According to DFT-HSE06, the (010) face of MnMo$_2$V$_6$ (C2/m) (4.3 Å thick film) has an average DOS within approximately ±0.2 eV of the Fermi level of 0.924 states/eV per atom. At the r²SCAN+D3(BJ) level, a 2D form of ordered ZrSe$_{0.75}$Te$_{1.25}$ (Pm) (thickness of 2 layers) (remark: doubtful: the average over energy may be far from the value at the Fermi level itself, and can even change the other way) shows an average DOS within approximately ±0.2 eV of the Fermi level of 0.144 states/eV per atom. According to OFR2, the neutral Ag vacancy in Ag$_2$Pd$_9$Sc (P4/mmm) (24-atom supercell, referenced to the pure elements) (remark: doubtful: it includes the strain energy of another functional's geometry) has a formation enthalpy of 1.6 eV. According to SOGGA11, Au at the Cu position (next to 4 Ag, 4 Ni and 4 Sn) in Sn$_4$Cu$_2$Ag$_7$Ni$_3$ (Pm) (1 out of 4) has an average DOS within approximately ±0.4 eV of the Fermi level of 0.443 states/eV per atom. At the DFT-HSE06 level, the neutral Ta vacancy (6-fold site) in TaKO$_3$ (C2/c) (40-atom supercell, referenced to the pure elements) (remark: doubtful: it includes the strain energy of another functional's geometry) shows a formation enthalpy of 13.2 eV. At the DFT-PBEsol level, Cd$_5$ZnS$_2$SeTe$_3$ (Cm) shows a volume per atom of 29 A^3/atom. At the DFT-PBEsol level, a neutral Te vacancy (next to 2 Cd and 2 Zn) in Cd5ZnSe4Te2 (Cm) (36-atom cell) shows a theoretical largest gap near E$_F$ of 0.817 eV and a theoretical HOMO-LUMO energy gap ΔE$_{HL}$ of 0.817 eV. According to DFT-PBEsol, Sn at the Si position (site 1 of 6) in GeSi$_6$C (Pmm2) (1 out of 48) has an average DOS within approximately ±0.4 eV of the Fermi level of 0.106 states/eV per atom. At the SG4 level, In at the Mg position (next to 2 Ga, 8 Mg and 2 Zn) in GaZnMg$_6$ (Fmmm) (1 out of 24) shows an average DOS within approximately ±0.4 eV of the Fermi level of 0.391 states/eV per atom. According to HISS, the (10$\bar{1}$1) face of Mn$_2$SrF$_6$ (P$\bar{3}$1m) (3.5 Å thick film) has a VBM depth below vacuum of 7.3 eV. At the HSE06+D3(BJ) level, a Cd substitutional (site 1 of 2) in S (P3$_2$21) (3.7% Cd-doped) (remark: doubtful: the cell isn't fully relaxed) shows a theoretical largest gap near E$_F$ of 2.445 eV and a theoretical HOMO-LUMO energy gap ΔE$_{HL}$ of 2.445 eV. In experiments on undoped S (orthorhombic, Fddd), the band gap is 2.6 eV. At the r²SCAN+rVV10 level, Fe at the Mn position in MnCu$_4$Te$_4$ (I$\bar{4}$2m) (1 out of 4) (remark: doubtful: it includes the strain energy of another functional's geometry) shows an energy of substitution of 0.9 eV. According to DFT-HSE06, the (100) face of Al$_2$Au$_2$Sr (P4/nmm) (8.9 Å thick film) has an average DOS within approximately ±0.2 eV of the Fermi level of 0.367 states/eV per atom. At the SG4 level, the (010) face of TiBa$_2$S$_3$Se (Immm) (12.2 Å thick film) (remark: doubtful: it includes the strain energy of another functional's geometry) shows a surface formation energy of 0.4 J m-2. According to DFT (LDA), the neutral Te vacancy in Ti$_3$Te$_2$ (I4/mmm) (supercell of 45 atoms) has an average DOS within approximately ±0.4 eV of the Fermi level of 0.943 states/eV per atom. According to DFT-HSE06, the neutral O vacancy in HNiOF (R3m) (supercell of 28 atoms) has a theoretical largest gap near E$_F$ of 4.162 eV, a theoretical HOMO-LUMO energy gap ΔE$_{HL}$ of 4.162 eV, a total spin magnetic moment of the cell of 14 μ_B and a maximum atom-resolved spin moment of 1.753 μ_B. According to DFT-HSE06, P at the N position (next to 2 In, 3 Sc and 1 Y) in InSc$_2$Y$_3$N$_6$ (Cm) (1 out of 12) has a theoretical largest gap near E$_F$ of 1.322 eV and a theoretical HOMO-LUMO energy gap ΔE$_{HL}$ of 1.322 eV. According to DFT-HSE06, the (010) surface of HgSbTeI (Cm) (4.2 Å film) has a VBM depth below vacuum of 5.5 eV. At the DFT-HSE06 level, the (100) face of Ga$_4$InP$_4$Sb (Imm2) (4.0 Å thick film) shows a surface formation energy of 0.5 J m-2. At the MS-PBEl level, neutral Ag on the Cl site in PbAgCs$_2$Cl$_6$ (I4/m) (40-atom supercell, referenced to the pure elements) (remark: doubtful: it includes the strain energy of another functional's geometry) shows a formation enthalpy of 1.4 eV. At the DFT-PBEsol level, N at the O position (5-fold site) in TiSrO$_3$ (Imma) (4.17% N-doped) shows a theoretical largest gap near E$_F$ of 1.427 eV and a theoretical HOMO-LUMO energy gap ΔE$_{HL}$ of 0.093 eV. In experiments on undoped TiSrO3 (cubic perovskite, Pm-3m), the band gap is 3.2 eV. According to DFT-r2SCAN, Cu2SnTe3 (Imm2) has a lattice parameter along the a axis of 4.362 Å, a cell parameter along the b axis of 12.98 Å, a lattice parameter c of 6.081 Å, a density of 6.060 g/cm³, a mean NN distance of 2.610 Å and a minimum distance between any two atoms of 2.571 Å. Experimentally, it has a = 4.274, b = 12.833 Å (powder XRD, on the paper's own axes). Experimentally, Cu2SnTe3 (tetragonal) has a density of 6.21 g/cm³. According to HSEsol, Mg at the Ag position (site 3 of 4) in InCu$_3$Ag$_2$ (P3m1) (1 out of 16) has an average DOS within approximately ±0.4 eV of the Fermi level of 0.260 states/eV per atom. At the DFT-r2SCAN level, Si at the Al position (site 6 of 6) in Al$_6$Cu$_3$Co (P3m1) (1 out of 18) shows a lattice parameter along the a axis of 4.064 Å, a lattice parameter c of 9.870 Å, a doped-site bond distance d$_{avg}$, averaged over the 6 nearest neighbours of 2.422 Å and a relative change in mean atomic volume of -0.415 %.